DFT results

Formula, Symmetry, Method, Atomic volume [Å³ per atom], measured
HfGeO4, No. 12, r2SCAN, 12.7, HfGeO4 (I41/a): volume 10.34 Å³/atom (diffraction)